* Hf₅C₄O [R-3m, #166], -1% uniaxial strain along [11-20]: GGA-PBEsol theoretical band gap 0.00 eV
* β-Lu₂Si₂O₇, at 3 GPa: HSE volume 12.4 Å³ per atom [measured: Lu2Si2O7 (C2/m) at ambient pressure: volume 12.51 Å³/atom (293 K, diffraction)]